DFT results

DFT-r2SCAN predicts that HP-Bi2O3 (space group P31c) has a formation energy of -1.25 eV/atom. Experiment gives Bi2O3 (P21/c) a formation enthalpy of -577 kJ/mol, or -1.196 eV/atom (298 K). Our DFT code (r2SCAN) predicts that GaAs:C ([C] = 10^15.4 cm⁻³, growth temperature 480 °C, anion share 0.8) has a log10 of the holes per cm³ of 15.40, an acceptor level of 0.0202 eV and a supersaturation of 1.26 eV. PySCF (B3LYP, small basis) gives HF with trifluoroacetic acid, 260 °C, 3000 Pa (remark: the pressure is the additive's, beside 1,000 Pa of HF) a helper's saddle energy on nitride of -0.44 eV, a helper's share of the nitride's rate of 0.60, a helper's saddle energy on oxide of 0.11 eV and a log10 of the selectivity for nitride of 2.13. r2SCAN+rVV10 gives rhombohedral Rb2AgSbCl6 (space group R-3) a formation energy of -1.53 eV/atom. r2SCAN+rVV10 predicts that orthorhombic MnBrCl (space group Pmmn) has a magnetic moment of 0.00 μB/atom. VASP (PBE) gives germanium in the (001) face of silicon at −2 percent strain with the chlorine chemical potential set to Δμ = −0.31 eV a surface energy of 0.674 J/m², a clearing potential of -0.832 eV, a distance to a phase boundary of 0.52 eV and a segregation energy of -0.0437 eV. r2SCAN+rVV10 predicts that La3O4I (space group P4/mmm) has a volume of 20.6 Å³/atom. PBEsol energies in the five-frequency model gives Sn in Cu at 390 °C and −0.3 GPa (remark: positive pressure is hydrostatic tension) an activation energy of the solute's diffusion of 1.81 eV. DFT-r2SCAN predicts that Cd2B2O5 (space group P-1) has a volume of 11.7 Å³/atom. In the lab, it shows a volume of 11.68 Å³/atom (293 K, diffraction). DFT-r2SCAN predicts that trigonal SrBe2N2 (space group P-3m1) has a volume of 10.2 Å³/atom. As measured, SrBe2N2 (I4/mcm) has a volume of 11.93 Å³/atom (diffraction). r2SCAN+rVV10 gives orthorhombic CsIn3Br4(001) surface (space group Pmmn) a surface energy of 0.18 J/m2. DFT-r2SCAN predicts that tetragonal USn2Sb (space group P4/mmm) has a density of 9.68 g/cm³, an energy above competing phases of 94 meV/atom, a cohesive energy of 3.90 eV/atom and a states at Fermi level of 0.67 per eV per atom.